Crystal; Symmetry; Theory; Remark; Result; expt.
InGaTe3; P6_3/mmc, No. 194; r²SCAN; doubtful; "single-crystal elastic constant C44 17.54 GPa; ν_H 0.389"; -
beta-tin nitride; P6_3/m, No. 176; PET-OMat-S (machine-learned potential); -; single-crystal elastic constant C44 20.20 GPa; -
Cd4As2S; P3m1, No. 156; SevenNet-0 (machine-learned potential); -; single-crystal elastic constant C44 7.24 GPa; -
Ta3W2C5; I4/mmm, No. 139; PET-OMAD-S (machine-learned potential); -; "single-crystal elastic constant C44 102.0 GPa; ν_H 0.303; polycrystalline longitudinal sound velocity 5.895 km s⁻¹; shear sound speed (polycrystalline) 3.134 km s⁻¹; θ_D from elastic constants 473.4 K"; -
Sr2SnNbO6; P4/mmm, No. 123; SevenNet-0 (machine-learned potential); -; single-crystal elastic constant C44 52.73 GPa; -
ordered Mg0.4Zn0.6O; R3m, No. 160; MACE-MPA-0 (machine-learned potential); -; single-crystal elastic constant C44 38.21 GPa; -
nickel; -; GGA-PBE; -; "single-crystal elastic constant C44 133.1 GPa; max. atomic spin moment m_s 0.714 Bohr magnetons"; C44 = 124 GPa (fcc, single crystal), ordered moment = 0.62 μB (for Ni, neutron scattering)
HfVO4; R-3m, No. 166; SevenNet-0 (machine-learned potential); -; "single-crystal elastic constant C44 128.3 GPa; ν_H 0.354; polycrystalline longitudinal sound velocity 6.717 km s⁻¹; shear sound speed (polycrystalline) 3.189 km s⁻¹; θ_D from elastic constants 495.4 K"; -
W4Ti; R-3m, No. 166; EAM (force field); -; "single-crystal elastic constant C44 117.4 GPa; ν_H 0.275; polycrystalline longitudinal sound velocity 5.050 km s⁻¹; shear sound speed (polycrystalline) 2.812 km s⁻¹; θ_D from elastic constants 368.1 K"; -
In4Te2SeS; P3m1, No. 156; PBE+D3(BJ); -; single-crystal elastic constant C44 8.63 GPa; -
ordered AlP0.6As0.4; I-4m2, No. 119; PET-OMAD-S (machine-learned potential); -; "single-crystal elastic constant C44 52.10 GPa; ν_H 0.279; calculated Vickers hardness (empirical relation) 6.019 GPa; polycrystalline longitudinal sound velocity 6.658 km s⁻¹; shear sound speed (polycrystalline) 3.688 km s⁻¹; θ_D from elastic constants 440.6 K"; -
Mg4TiN4; P-43m, No. 215; GGA-PBE; -; "single-crystal elastic constant C44 72.86 GPa; ν_H 0.245; polycrystalline longitudinal sound velocity 8.864 km s⁻¹; shear sound speed (polycrystalline) 5.151 km s⁻¹; θ_D from elastic constants 730.6 K"; -
cubic vanadium carbide; -; GGA-PBE; -; "single-crystal elastic constant C44 182.8 GPa; ν_H 0.222; polycrystalline longitudinal sound velocity 10.03 km s⁻¹; shear sound speed (polycrystalline) 5.999 km s⁻¹; θ_D from elastic constants 948.3 K"; Poisson's ratio = 0.22 (298 K)
Rb4AsF; R-3m, No. 166; SevenNet-0 (machine-learned potential); -; single-crystal elastic constant C44 9.84 GPa; -
Fe2Pt3Mn3; P4mm, No. 99; MACE-MPA-0 (machine-learned potential); -; "single-crystal elastic constant C44 104.4 GPa; ν_H 0.213; polycrystalline longitudinal sound velocity 4.037 km s⁻¹; shear sound speed (polycrystalline) 2.437 km s⁻¹; θ_D from elastic constants 336.0 K"; -
BaSrZr2O6; P4/mmm; SevenNet-l3i5 (machine-learned potential); -; "single-crystal elastic constant C44 70.38 GPa; ν_H 0.261; polycrystalline longitudinal sound velocity 6.922 km s⁻¹; shear sound speed (polycrystalline) 3.937 km s⁻¹; θ_D from elastic constants 527.2 K"; -